Simulation summary

| formula | symmetry | system | theory | remark | result | measured |
|---|---|---|---|---|---|---|
| C1 Hf1 Si1 Ta1 | R3m, no. 160 | biaxial ε_∥ = +1.2%, (0001) plane | PBE | - | a 3.245 Å; cell length c 19.74 Å; mass per unit volume 11.06 g/cm3; mean nearest-neighbour (NN) spacing 2.356 Å; distance from carbon to the closest atom in its first coordination shell 2.213 Å; maximum first-shell bond length around carbon 2.270 Å | - |
| L12 Au3Ag | Pm-3m | - | PET-OMat-S (machine-learned potential) | - | formation enthalpy -0.1 eV/atom | - |
| C1 Si7 | R3, no. 146 | ε_[11-20] = -1%, uniaxial | PBEsol | - | cell length c 5.641 Å; mass per unit volume 2.798 g/cm3; mean nearest-neighbour (NN) spacing 2.075 Å; distance from silicon to the closest atom in its first coordination shell 1.903 Å; maximum first-shell bond length around silicon 2.359 Å; average transverse strain 0.237 % | - |
| Mo1 Re1 Se4 | P-6m2, no. 187 | - | PET-OMat-S (machine-learned potential) | doubtful: it includes the strain energy of another functional's geometry | formation enthalpy -0.4 eV/atom | - |
| Cd1 Ga1 Os2 Zn4 | R-3m, no. 166 | at 8 GPa | PET-OMAD-S (machine-learned potential) | - | volume 14 Å3/atom | - |
| 21R-SiC | - | ε_[0001] = -0.75%, uniaxial | EDIP (force field) | - | volume 10 Å3/atom | unstrained SiC (P3m1): volume = 10.34 Å³/atom (diffraction) |
| Mo1 O6 W1 | Fm-3m, no. 225 | biaxial ε_∥ = +1%, (001) plane | PET-OMat-S (machine-learned potential) | - | volume 14 Å3/atom | - |
| CaMgPt6O8 | Pm-3 | - | PBE | - | near-Fermi-level density of states (DOS, window half-width ≈ 0.4 eV) 0.217 states/eV per atom | - |
| As1 Ni2 Sb1 | P-6m2, no. 187 | at 4 GPa | r2SCAN+SOC | - | near-Fermi-level density of states (DOS, window half-width ≈ 0.2 eV) 0.417 states/eV per atom; Fermi-surface average of v_F 6.429 10⁵ m/s | - |
| theta-TaN | P-6m2 | - | PET-OMAD-S (machine-learned potential) | - | volume 11 Å3/atom | volume = 10.78 Å³/atom (diffraction) |
| zinc-blende GaAs | F-43m, no. 216 | ε_[111] = +1%, uniaxial | vdW-DF-cx | - | frequency of the lowest Γ-point optical mode (negative values denote imaginary frequencies) 256.2 1/cm | - |
| Ge1 N4 Si2 | P2₁/m, no. 11 | biaxial ε_∥ = +2.4%, (100) plane | HSE06@PBE | - | theoretical energy band gap 4.7 eV | - |
| Ge2BiSb3Te8 | Cm | at 4 GPa | r2SCAN | - | volume 28 Å3/atom | - |
| In4 S2 Se1 Te1 | P3m1, no. 156 | - | optB86b-vdW | - | formation enthalpy -0.5 eV/atom | - |
| Ge1 Si3 | P3m1, no. 156 | biaxial ε_∥ = -2%, (10-10) plane | GFN1-xTB (tight binding) | without LO-TO splitting | highest Γ-point phonon frequency 465 1/cm | Si0.75Ge0.25 (diamond-type random alloy, Fd-3m): highest zone-centre phonon = 502 cm⁻¹ (film, 300 K, Raman scattering) |
| Pt1 Sb1 Y1 | F-43m, no. 216 | - | GW (G0W0@PBE) | - | theoretical E_g (direct) 0.452 eV | band gap = 0.16 eV (high-temperature resistivity) |
| rock-salt LaAs | - | - | r2SCAN | - | volume 30 Å3/atom | volume = 29.09 Å³/atom (diffraction) |
| LaBiAl2O6 | I-42m | -0.75% biaxial strain in the (001) plane | CHGNet 0.3.0 (machine-learned potential) | - | volume 11 Å3/atom | - |
| Ag1 Al2 Cu1 Sc4 | P4/mmm, no. 123 | biaxial ε_∥ = -1%, (001) plane | LDA | - | strain perpendicular to the (001) plane 1.404 % | - |
| Sb2 Sn1 Te4 | - | free-standing 2D crystal, in-plane strain: -1.2%, biaxial | PBE | - | total energy per atom referenced to zero strain 2.581 meV per atom; mean normal membrane stress (tension positive) -1.262 N/m | - |
| Al1 Au1 Ni6 | P4/mmm, no. 123 | - | EAM (force field) | - | volume 12 Å3/atom | - |
| Hf1 O6 Pb2 Zr1 | Fm-3m, no. 225 | - | HSE06 | - | theoretical E_g (direct) 3.489 eV | - |
| S1 Se1 Te2 Zn4 | P3m1, no. 156 | - | Stillinger-Weber (force field) | - | elastic tensor component C44 27.31 GPa; Voigt-Reuss-Hill Poisson ratio ν_VRH 0.324; polycrystalline longitudinal sound velocity 5.013 km s⁻¹; v_t (polycrystal) 2.555 km s⁻¹; Debye temperature (elastic) 291.8 K | - |
| MnCoAl2 | P4/mmm | +2.4% biaxial strain in the (110) plane, other dimensions held | PBEsol | - | magnetic moment per atom 0.4 μB per atom | - |
| HfZrTi2N4 | C2/m | - | r2SCAN | - | formation enthalpy -1.9 eV/atom | - |
| ScZrGa2 | Pmmm | - | PBEsol | - | near-Fermi-level density of states (DOS, window half-width ≈ 0.2 eV) 0.795 states/eV per atom; Fermi-surface average of v_F 3.427 10⁵ m/s | - |
| Ge1 S4 Sn3 | Cm, no. 8 | - | rev-vdW-DF2 | - | formation enthalpy -0.5 eV/atom | - |
| Al1 Cu2 Ta1 | P4mm, no. 99 | - | PET-OMat-S (machine-learned potential) | - | B_0 145 GPa | - |
| Cs1 F4 Lu1 | R-3m, no. 166 | - | PET-MAD-S 1.6 (machine-learned potential) | - | polycrystalline shear modulus in the Voigt-Reuss-Hill approximation 26.46 GPa; VRH Young's modulus 69.03 GPa; elastic tensor component C11 89.67 GPa; elastic tensor component C12 48.60 GPa; elastic tensor component C13 35.22 GPa; elastic tensor component C33 112.0 GPa | - |
| Ca1 Li2 Mn3 O8 | R-3m, no. 166 | - | PBE | - | formation enthalpy -2.0 eV/atom | - |
| Ge2 S2 Se1 Sn2 Te1 | Pm, no. 6 | ε_[001] = +1.6%, uniaxial | LDA | - | theoretical energy band gap 0.4 eV | - |
| vacancy-ordered layered perovskite Cs₃Bi₂Br₉ | - | ε_[1-100] = +1.5%, uniaxial | PBE+D4 | - | average electron effective mass 0.38 m_0 | - |